## ordered Si0.5Sn0.5 (No. 187), pressurized to 1.5 GPa
SevenNet-0+D3(BJ) (machine-learned potential) results
average volume per atom: 26.2 Å³ per atom

## Nb3RuMo4 (No. 123)
HSE06 hybrid DFT results
theoretical E_gap: 0.00 eV

## strontium telluride (No. 194), uniaxially strained by -2.4% along [11-20]
evGW0@r2SCAN results
theoretical E_gap: 3.13 eV
lab value: unstrained SrTe (Fm-3m): smallest direct gap = 3.6 eV (optical spectroscopy)

## TiBiS2 (P-6m2), +5.4% shear strain between [11-20] and [0001]
HSE06 hybrid DFT results
total magnetic moment per atom: 0.23 Bohr magnetons per atom

## HfPdCuIn (No. 216), biaxial ε∥ = +4.5%, (110) plane
SevenNet-l3i5 (machine-learned potential) results
lowest zone-center optical phonon frequency (negative if imaginary): 34.53 1/cm

## TiVB4 (No. 191)
r2SCAN meta-GGA results
ρλ along the c-axis: 10.42 10⁻¹⁶ Ω m²

## Ta2Nb2CN (P-3m1)
HSE06 hybrid DFT results
theoretical E_gap: 0.00 eV

## ordered Hg0.8Zn0.2S (No. 119), uniaxially strained by +0.5% along [100]
r2SCAN meta-GGA results
strain-induced change in total energy: 0.095 meV per atom
σ (uniaxial, tension positive): 0.247 GPa

## MgTiCu4 (No. 216)
vdW-DF-C09 results
remark: doubtful: it includes the strain energy of another functional's geometry
formation enthalpy: -0.06 eV atom⁻¹

## Ti3Cu (Pm-3n)
r2SCAN+rVV10 results
theoretical E_gap: 0.00 eV

## LiCu3 (No. 25)
HSE06 hybrid DFT results
theoretical E_gap: 0.00 eV

## Cd5Cu (Pmmm)
vdW-DF-cx results
average volume per atom: 19.1 Å³ per atom

## In3GaAlSb5 (No. 160)
r2SCAN meta-GGA results
D_calc: 5.322 g/cc
average nearest-neighbor distance ⟨dNN⟩: 2.742 angstrom
unit cell dimension a: 4.521 angstrom
cell parameter along the c axis: 55.52 angstrom
mean bond length between the Sb site and its 4 nearest neighbours: 2.772 angstrom

## Mg2ScNbO6 (No. 146)
r2SCAN meta-GGA results
static dielectric constant: 19.5

## Cr2Pt3 (No. 139)
r2SCAN meta-GGA results
remark: doubtful: it relaxed to a cell whose proportions differ from the given one's by over 8%; without LO-TO splitting
highest phonon wavenumber at q = 0 (without LO–TO splitting): 254 1/cm

## AuInI4 (No. 82)
DFT (PBEsol) results
electron effective mass: 0.29 m_0

## Nb3CN2 (Amm2)
HSE06 hybrid DFT results
formation enthalpy: -0.97 eV atom⁻¹

## YAgSe2 (C2/m)
revTPSS results
remark: doubtful: it includes the strain energy of another functional's geometry
formation enthalpy: -1.23 eV atom⁻¹

## KAuH2 (No. 71)
MS1 results
formation enthalpy: -0.13 eV atom⁻¹

## V4GaGe (No. 123)
AM05 results
average volume per atom: 13.3 Å³ per atom

## YAgOS (No. 166)
mBJ results
theoretical minimum direct band gap: 2.149 eV

## yttrium(III) telluride (No. 70)
HSE06 hybrid DFT results
remark: without LO-TO splitting
highest phonon wavenumber at q = 0 (without LO–TO splitting): 190 1/cm

## PdMnO2 (No. 166)
PET-OMat-S (machine-learned potential) results
average volume per atom: 12.3 Å³ per atom

## KAlSbH (R3m), +1% biaxial strain in the (0001) plane
r2SCAN meta-GGA results
lowest zone-center optical phonon frequency (negative if imaginary): 83.40 1/cm
orientationally averaged electronic relative permittivity εr,∞: 6.120
directionally averaged long-wavelength refractive index: 2.474
signed birefringence (nε − nω): -0.650